{"compound": "tetragonal BaGeF₄", "space_group": "P4/mmm, tetragonal", "method": "r²SCAN", "computed band gap Eg [eV]": 3.42}
{"compound": "TaZnAl2", "space_group": "I4/mmm", "method": "HSE06", "computed band gap Eg [eV]": 0.00}
{"compound": "trigonal Sc₂InGaO₆", "space_group": "P-3m1, trigonal", "method": "PBEsol", "computed band gap Eg [eV]": 2.17}
{"compound": "trigonal Zn₄SSe₃", "space_group": "P3m1, trigonal", "method": "HLE16", "computed band gap Eg [eV]": 2.75}
{"compound": "cubic NbLiCu₄", "space_group": "F-43m, cubic", "system": "constrained to the NbPdCu₄ lattice", "method": "r2SCAN+SOC", "computed band gap Eg [eV]": 0.00}
{"compound": "trigonal TiPtS₂Se₂", "space_group": "P3m1, trigonal", "system": "uniaxial [1-100] strain of -3%", "method": "HSE06+D3(BJ)", "remark": "doubtful", "computed band gap Eg [eV]": 0.21}
{"compound": "monoclinic CuAl₂Se₃I", "space_group": "Cm, monoclinic", "method": "PBEsol", "computed band gap Eg [eV]": 1.11}
{"compound": "hexagonal Ga₂TeSe", "space_group": "P-6m2, hexagonal", "system": "ε = +2.4% along [11-20], all other strain components zero", "method": "DD-r2SCANH+SOC", "computed band gap Eg [eV]": 0.91, "experimental value": "GaTe0.5Se0.5 (alloy, monoclinic, C2/m): band gap = 1.8 eV (nanostructure, photoluminescence)"}
{"compound": "cubic Nb₄Rh₄Bi₃Sb", "space_group": "P-43m, cubic", "method": "HSE06", "computed band gap Eg [eV]": 0.00}
{"compound": "NaAg3Cl2I2", "space_group": "C2", "method": "DD-RSH-CAM+SOC", "computed band gap Eg [eV]": 4.11}
{"compound": "trigonal Mg₃Hg₃Se₄Te₂", "space_group": "P3m1, trigonal", "method": "HSE06", "computed band gap Eg [eV]": 0.42}
{"compound": "orthorhombic B₂NP", "space_group": "Pmc2₁, orthorhombic", "system": "-3.6% equibiaxial strain in (100)", "method": "HSE06", "computed band gap Eg [eV]": 1.51}
{"compound": "tetragonal KCdPO₄", "space_group": "I-4, tetragonal", "method": "evGW0@r2SCAN", "computed band gap Eg [eV]": 6.38}
{"compound": "orthorhombic Ga₃AlP₂As₂", "space_group": "Fmm2, orthorhombic", "system": "shear strain of +5.4% between the [010] and [001] directions", "method": "HSE06", "computed band gap Eg [eV]": 1.59}
{"compound": "tetragonal LaNiSb₂", "space_group": "P4/nmm, tetragonal", "system": "(110) plane strained biaxially by +1%, remaining dimensions unchanged", "method": "LDA", "computed band gap Eg [eV]": 0.00}
{"compound": "Ta2O5", "space_group": "Cmmm", "system": "at 6 GPa", "method": "PBEsol", "computed band gap Eg [eV]": 2.15, "experimental value": "Ta2O5 (phase not stated) at ambient pressure: band gap = 3.85 eV (crystalline)"}
{"compound": "rhombohedral Mg₄Se₇O", "space_group": "R3, rhombohedral", "method": "LDA", "computed band gap Eg [eV]": 1.00}
{"compound": "orthorhombic LaYRu₂Co₂B₄", "space_group": "C222, orthorhombic", "method": "r2SCAN+SOC", "computed band gap Eg [eV]": 0.00}
{"compound": "tetragonal LaLuNb₂O₈", "space_group": "I-4, tetragonal", "method": "HSE06", "computed band gap Eg [eV]": 5.64}
{"compound": "Mg3RhGa2", "space_group": "Immm", "system": "-1% uniaxial strain along [100]", "method": "HSE06", "remark": "doubtful: it relaxed to a cell whose proportions differ from the given one's by over 8%", "computed band gap Eg [eV]": 0.00}
{"compound": "B3 aluminum monophosphide", "system": "+1.5% equibiaxial strain in (111)", "method": "r2SCAN0", "computed band gap Eg [eV]": 3.06, "experimental value": "unstrained AlP (F-43m): band gap = 2.45 eV (300 K, indirect)"}
{"compound": "monoclinic Ca₂PbBr₆", "space_group": "C2/m, monoclinic", "system": "-1.2% equibiaxial strain in (001)", "method": "HSE06+D3(BJ)", "computed band gap Eg [eV]": 4.30}
{"compound": "orthorhombic Ta₂TiCN₂", "space_group": "Ama2, orthorhombic", "method": "LDA", "computed band gap Eg [eV]": 0.00}
{"compound": "hexagonal Cs₃AgTe", "space_group": "P6₃/m, hexagonal", "system": "ε = -1.5% along [0001], all other strain components zero", "method": "r²SCAN", "computed band gap Eg [eV]": 0.00}
{"compound": "hexagonal FrLaO₂", "space_group": "P6₃/mmc, hexagonal", "method": "rSCAN", "computed band gap Eg [eV]": 3.30}
{"compound": "monoclinic ZrSn₂S₄Se₂", "space_group": "Cm, monoclinic", "method": "r2SCAN50", "computed band gap Eg [eV]": 3.35}
{"compound": "tetragonal Pb₃Zn₂Te₅", "space_group": "I-4m2, tetragonal", "method": "TASK", "computed band gap Eg [eV]": 1.17}
{"compound": "orthorhombic Zr₂SiGeTeSe", "space_group": "Pmm2, orthorhombic", "method": "LDA", "computed band gap Eg [eV]": 0.00}
{"compound": "LiNaAl2S4", "space_group": "I-4", "method": "HSE06", "computed band gap Eg [eV]": 4.88}
{"compound": "monoclinic Sr₂Sn₄SbAs₃", "space_group": "Cm, monoclinic", "method": "HSE06", "computed band gap Eg [eV]": 0.15}
{"compound": "TiV3Rh2Pt2", "space_group": "Fmmm", "method": "r2SCAN+SOC", "computed band gap Eg [eV]": 0.00}
{"compound": "rhombohedral CsRb₂Au₃Bi₂", "space_group": "R-3m, rhombohedral", "method": "PBEsol", "computed band gap Eg [eV]": 0.85}